Computed values

We ran HSE06 on α-quartz GeO₂ in No. 152 (+1.5% biaxial strain in the (0001) plane) (remark: without LO-TO splitting) and found that its highest optical phonon frequency at Γ is 974 cm⁻¹. Experimentally, unstrained GeO2 (P3121) has a highest zone-centre phonon of 960 cm⁻¹ (Raman).
When Zr4Zn3AgIn4 in Imm2 is calculated with r2SCAN, the N(E) within ~0.4 eV of E_F is 0.413 states/eV per atom and the maximum phonon frequency at Γ (simulation cell) is 219.5 cm⁻¹.